Calculated properties

We ran optB86b-vdW on the (11-20) surface plane of SrZn2P2 (P-3m1, No. 164) (8.1 Å thick film) and found that its ionization energy is 4.06 eV. Experimentally, SrZn2P2 (P-3m1) has an ionisation energy of 5 eV (powder, photoelectron yield spectroscopy).

When the (1 0 0) surface plane of GaAl4Sb5 (I-4m2, No. 119) (6.5 Å thick film) is calculated with GGA-PBEsol, the ionization energy is 4.78 eV.

We ran GGA-PBEsol on the (0 1 0) surface plane of CsPbAs (R3m, No. 160) (19.6 Å thick film) and found that its ionization energy is 2.90 eV.

When the (11-20) surface of Cd2ZnSSe2 (P3m1) (4.1 Å film) is calculated with GGA-PBEsol, the ionization energy is 5.85 eV.

We ran HSE06 hybrid DFT on a sheet of TeSe2 (remark: doubtful: the cell's symmetry or starting geometry may have kept it from a lower structure) and found that its ionization energy is 5.69 eV.

When the (11-20) surface plane of CeTi2O6 (P-31m, No. 162) (7.6 Å thick film) is calculated with GGA-PBEsol, the ionization energy is 6.85 eV.

We ran rVV10 on a two-dimensional crystal of In2Ga4Te5Se (Cm, No. 8) (2-layer) (remark: doubtful) and found that its ionization energy is 5.08 eV.

We ran rVV10 on a two-dimensional crystal of SrHI (P4/nmm, No. 129) (number of layers: 1) and found that its ionization energy is 6.64 eV.

We ran r2SCAN meta-GGA on the (0 0 1) surface plane of NiTi2O5 (Cmcm, No. 63) (4.9 Å thick film) and found that its ionization energy is 5.14 eV.

We ran TASK on a two-dimensional crystal of ZnSbI (Cmcm, No. 63) (2-layer) and found that its ionization energy is 4.94 eV.

When the (0 1 0) surface plane of Tl4InI5 (Immm, No. 71) (3.4 Å thick film) is calculated with r2SCAN+rVV10, the ionization energy is 5.19 eV.

We ran WC on the (1 0 0) surface plane of CsHg2InSe4 (I222, No. 23) (13.7 Å thick film) and found that its ionization energy is 5.24 eV.